When WMoGa [I4mm] is calculated with HSE12s+SOC, the calculated energy band gap is 0.00 eV.
We ran HSE12s+SOC on IrRh4Al5 [P4/m, no. 83] and found that its electronic DOS in a window of about ±0.2 eV centered on the Fermi energy is 0.195 states/eV per atom.
When Sn2PbSiO8 [C2/m, no. 12] is calculated with GGA-PBEsol (remark: doubtful: two programs disagree under PBEsol), the isotropic average of the lattice thermal conductivity tensor at room temperature is 8.828 W/m-K and the mean phonon thermal conductivity κ_ph at room temperature, excluding phonon-isotope scattering is 8.908 W/m-K.
We ran HSE06 hybrid DFT on ordered Na1.5Li0.5SnO3 [P1, no. 1] (remark: doubtful: it includes the strain energy of another functional's geometry) and found that its enthalpy of mixing ΔH_mix from the C2/c end members Na2SnO3 and Li2SnO3 is 18.12 meV atom⁻¹.
We ran GGA-PBEsol on LaCu4In [F-43m] (-1% biaxial strain in the (001) plane) and found that its softest optical mode frequency at q = 0 (negative if unstable) is 103.6 1/cm.
When Rb2Te5 [C2/m, no. 12] is calculated with PET-OMAD-S (machine-learned potential), the polycrystalline shear modulus in the Voigt-Reuss-Hill approximation is 9.64 GPa, the Hill-averaged Young's modulus is 24.53 GPa, the Hill-averaged Poisson ratio is 0.272, the longitudinal acoustic velocity (polycrystalline average) is 2.450 km s⁻¹, the transverse elastic wave velocity in the polycrystal is 1.371 km s⁻¹ and the Θ_D (elastic) is 135.9 K.
When CsLiPdF6 [P312, no. 149] is calculated with r2SCAN+D3(BJ)-ATM, the formation enthalpy is -2.30 eV per atom.
We ran LAK on SrRhP [P-6m2, no. 187] (remark: doubtful) and found that its average Fermi velocity is 3.518 10⁵ m/s.
When InAlSe3 [R3c, no. 161] is calculated with r2SCAN meta-GGA, the average volume per atom is 23.0 A^3/atom.
We ran MACE-MPA-0 (machine-learned potential) on HfPdCuSi2 [I-4m2, no. 119] and found that its formation enthalpy is -0.59 eV per atom.
When CaRuPb2O6 [R-3, no. 148] is calculated with r2SCAN meta-GGA, the calculated energy band gap is 0.00 eV.
When Al2Se2Te [I4_1md, no. 109] is calculated with PBE0, the calculated lowest direct bandgap is 4.135 eV.
We ran GGA-PBEsol on Ga2B4As3Bi3 [P3m1, no. 156] and found that its average volume per atom is 19.9 A^3/atom.
In the lab, Nb3Sb (Pm-3n) at ambient pressure shows a Debye temperature of 345 K (by calorimetry). We ran PET-OMAD-S (machine-learned potential) on Cr3Si-type Nb3Sb (at a pressure of 4 GPa) and found that its longitudinal acoustic velocity (polycrystalline average) is 5.658 km s⁻¹, its transverse elastic wave velocity in the polycrystal is 3.080 km s⁻¹ and its Θ_D (elastic) is 393.5 K.
We ran PBEsol+DMFT on Ti2InAlC [P4/mmm, no. 123] and found that its max. long-lived d moment (PM state) is 0.183 μ_B, its max. instantaneous d moment is 1.614 μ_B and its m*/m_band is 1.207.
We ran rMS-RPBEl on WNi2 [P6/mmm, no. 191] and found that its electronic DOS in a window of about ±0.2 eV centered on the Fermi energy is 0.728 states/eV per atom and its average Fermi velocity is 4.550 10⁵ m/s.
When BaMgPd2Zn2 [P-3m1] (+1% biaxial strain in the (11-20) plane) is calculated with PET-OMat-S (machine-learned potential) (remark: without LO-TO splitting), the ω_max(Γ) is 227 1/cm.
We ran r2SCAN meta-GGA on AgAuAl2O4 [P-6m2, no. 187] (at a pressure of 10 GPa) and found that its volumetric strain is -4.783 %.
We ran WC on InAlSi2 [P4/mmm] and found that its electronic DOS in a window of about ±0.2 eV centered on the Fermi energy is 0.447 states/eV per atom and its average Fermi velocity is 9.585 10⁵ m/s.
In experiments on SnSe2 (P-3m1), the smallest direct gap is 1.62 eV (optical measurement). When 1T-SnSe2 is calculated with DFT-LDA, the calculated lowest direct bandgap is 0.921 eV.
We ran PBEsol+DMFT on MnTiF6 [R-3, no. 148] (at the lattice parameters of MnNiF6) and found that its max. long-lived d moment (PM state) is 4.885 μ_B and its max. instantaneous d moment is 4.896 μ_B.
When Al3PAsSb [Cm] is calculated with HSE06 hybrid DFT, the calculated lowest direct bandgap is 1.487 eV and the hole eff. mass (directional harmonic avg.) is 0.256 mₑ.
As measured, SrPbF6 (P42/mmc) has a volume of 15.20 Å³/atom (diffraction). We ran TPSS on SrPbF6 [R-3] and found that its average volume per atom is 14.2 A^3/atom.
When Cs2K2CdP2 [R-3m, no. 166] is calculated with r2SCAN meta-GGA, the formation enthalpy is -0.45 eV per atom.